Calculated properties

Crystal  Space group  Case  measured  Theory  Remark  Result
ScSbS3  -  lead atom occupying a scandium lattice site (PbSc) in a sheet, 14.3% Pb  -  GGA-PBEsol  doubtful  total magnetic moment per cell 0.993 μ_B
half-Heusler HfNiSn  F-43m  (110) surface, 8.6 Å film  HfNiSn (F-43m): band gap 0.49 eV (roughly, above 200 K, from the activation of conduction, on a single crystal)  r²SCAN  -  computed energy gap 0.0 eV
GaAlAs2  C2  (100) facet, 20.3 Å film  -  PBE0@PBE  -  computed minimum vertical band gap 2.263 eV
W2MoSi6  Immm  (001) facet, 4.8 Å film  -  DFT-LDA  -  mean density of states in a window of roughly ±0.2 eV centred on EF 0.903 states/eV per atom
SnNbS4  P3m1  Cr substituting for Nb, 1 in 4  -  r²SCAN  -  mean density of states in a window of roughly ±0.4 eV centred on EF 0.228 states/eV per atom; spin polarization near the Fermi level -1.73 %; total magnetic moment per cell 2.724 μ_B; largest single-site spin moment (m_max) 2.928 μ_B
W3Mo2  Fmmm  (010) facet, 4.4 Å film  -  GGA-PBEsol  -  avg. NN distance rNN 2.565 Å; extent of the slab's atomic coordinates along the surface normal 2.055 Å; separation of the closest pair of atoms 2.547 Å
NbWSi4  C2/m  (100) facet, 4.0 Å film  -  r²SCAN  -  work function 4.4 eV
Pb2Ge2SeS2Te3  Cm  -  -  DFT-LDA  -  heat of formation -0.2 eV/atom
AgCuAl2  Imm2  -  -  GGA-PBE  -  min. optical phonon freq. at Γ (imag. as negative) 88.87 cm^-1
Ga6P3Sb2As  C2  (100) facet, 12.3 Å film  -  GGA-PBE  -  computed minimum vertical band gap 0.844 eV
ZrSnS2Se2  Pm  2D sheet, 1 layer  -  PET-MAD-S 1.6 (machine-learned potential)  doubtful: it includes the strain energy of another functional's geometry  heat of formation -1.0 eV/atom
ZrWCO  R3m  titanium atom occupying a zirconium lattice site (TiZr), 1 in 7  -  r²SCAN  -  mean density of states in a window of roughly ±0.4 eV centred on EF 0.294 states/eV per atom
RuZnB4  Pmm2  neutral interstitial hydrogen (H_i), 24-atom cell, from the pure elements  -  GGA-PBE  -  formation energy 0.6 eV
SrAl4  I4/mmm  -  -  DFT-LDA  -  mean density of states in a window of roughly ±0.4 eV centred on EF 0.283 states/eV per atom
hawleyite (cadmium sulfide)  -  (110) facet, 10.3 Å film  -  CHGNet 0.3.0 (machine-learned potential)  -  specific surface energy 0.2 J m-2
CaSi4  Fmmm  -  -  MACE-MPA-0 (machine-learned potential)  doubtful  cell volume per atom 18 Å3/atom
Sn2SiGe3  P3m1  -  -  DFT-LDA  -  mean density of states in a window of roughly ±0.4 eV centred on EF 0.093 states/eV per atom
PbSn3O4  Pmm2  2D sheet, 1 layer  -  HSE06@PBE  doubtful  conduction band minimum below the vacuum level 2.5 eV
AgAl3  C2/m  (010) facet, 7.4 Å film  -  SevenNet-0 (machine-learned potential)  -  specific surface energy 0.6 J m-2
TiBr3Cl  P2  -  -  vdW-DF-cx  doubtful  me* 2.42 mₑ
SnGeSi2O8  Cmmm  neutral vacancy on the oxygen sublattice (VO) (next to 1 O, 2 Si and 1 Sn), 24-atom cell  -  GGA-PBEsol  -  average outward displacement of the defect's nearest neighbors -0.217 Å; maximum atomic displacement in the host lattice 0.804 Å
α-Zr  P63/mmc  (10-10) surface, 11.0 Å film  -  r²SCAN  -  mean density of states in a window of roughly ±0.4 eV centred on EF 1.239 states/eV per atom
CaZrO3 (calcium zirconate)  P3m1  (11-20) facet, 7.1 Å film  -  GGA-PBEsol  -  ionization energy 4.5 eV
beta-germanium nitride  -  (0001) facet, 6.2 Å film  -  HSE06@PBE  -  conduction band minimum below the vacuum level 4.8 eV
Al2NP  R3m  (11-20) facet, 6.9 Å film  -  r²SCAN  -  conduction band minimum below the vacuum level 3.7 eV
LiGdSe2  R-3m  (11-20) facet, 4.1 Å film  -  GGA-PBEsol  -  largest single-site spin moment (m_max) 6.893 μ_B
HfZrSi2SeS  P4mm  -  -  r2SCAN+rVV10  doubtful  energy relative to the composition-weighted average of HfZrSi2S2 and HfZrSi2Se2 in their P4mm forms 9.583 meV per atom
NiAs (nickel arsenide)  -  (10-10)-cut slab, about 9 Å thick  -  GGA-PBEsol  -  mean density of states in a window of roughly ±0.2 eV centred on EF 0.684 states/eV per atom
HfZrSi2O8  I-4  -  -  HSE  -  computed maximum gap around the Fermi energy 6.085 eV; computed E_LUMO − E_HOMO 6.085 eV
HfSiO4 (hafnium silicate)  P63mc  (10-10) facet, 5.1 Å film  -  GGA-PBEsol  -  conduction band minimum below the vacuum level 3.0 eV
PtNi3Al4  Cmmm  -  -  GGA-PBEsol  -  heat of formation -0.7 eV/atom
WMo2CrN4  P-3m1  -  -  DFT-LDA  -  heat of formation -0.8 eV/atom